formula, symmetry, theory, remark, volume [Å³ per atom], measured
Sr3MgNb2O9, P-3m1, DFT-PBE, -, 13, -
Ga3AlN4, Cm, MACE-MPA-0+D3(BJ) (machine-learned potential), -, 11, -
MgZnO2, P4/mmm, DFT (r2SCAN), -, 10, -
K4Bi2O5, Amm2, optB88-vdW, -, 22, -
Cu3Zn2Pd, P-3m1, revPBE, -, 14, -
CdCaAsCl, P-6m2, PET-MAD-S 1.6 (machine-learned potential), -, 29, -
Hf3TiSe8, C2/m, PET-MAD-S 1.6+D3(BJ) (machine-learned potential), -, 24, -
zinc-blende GaP, F-43m, PET-MAD-S 1.6 (machine-learned potential), -, 20, volume = 20.24 Å³/atom (diffraction)
AlGa3O6, R3, MACE-MPA-0 (machine-learned potential), -, 10, -
Sn2SiGeO8, Immm, DFT-PBE, -, 11, -
BeZn2S3, P3m1, DFT (r2SCAN), -, 18, -
MgBiSbO6, P42nm, r2SCAN+D3(BJ), -, 12, -
TaAsP, C2/m, DFT-PBEsol, -, 17, -
BaCaTa2O6, Fm-3m, MACE-MPA-0 (machine-learned potential), -, 14, -
B27-TiB, -, SevenNet-l3i5 (machine-learned potential), -, 11, volume = 10.67 Å³/atom (diffraction)
Ag3Pd, Pm-3m, DFT-PBE, -, 17, -
AlVRe2, F-43m, DFT-PBEsol, -, 14, -
Ga3P2As, P3m1, PET-OMat-S+D3(BJ) (machine-learned potential), -, 21, -
IrNiSi2, Pmc21, DFT-PBE, -, 13, -
LuAsS4, I41/amd, vdW-DF-C09, -, 24, -
Ba2Pd4Bi3As, I4mm, DFT (r2SCAN), -, 27, -
Al4SnSiO10, Amm2, SevenNet-0 (machine-learned potential), -, 10, -
Ge4SnSiN8, Pm, DFT-PBE, -, 13, -
Se, P3121, PBE+D3(BJ), -, 24, volume = 27.10 Å³/atom (diffraction)
theta-Al2Cu, -, DFT-PBEsol, -, 14, volume = 14.96 Å³/atom (diffraction)
Sn4SSe7, Pm, r2SCAN+D3(BJ)-ATM, -, 26, -
zinc-blende AlAs, -, DFT (LDA), -, 22, volume = 22.67 Å³/atom (diffraction)
In3GaSb4, P-43m, PET-MAD-S 1.6+D3(BJ) (machine-learned potential), -, 33, -
Ta2NbC2Si, I4mm, DFT-PBE, -, 14, -
SrCaBr3Cl, R3m, DFT-PBE, -, 31, -
cubic antiperovskite Ba3NBi, -, PET-MAD-S 1.6+D3(BJ) (machine-learned potential), -, 33, -
rutile VO2, P42/mnm, PET-OMat-S (machine-learned potential), doubtful: it relaxed to a cell whose proportions differ from the given one's by over 8%, 10, volume = 9.77 Å³/atom (diffraction)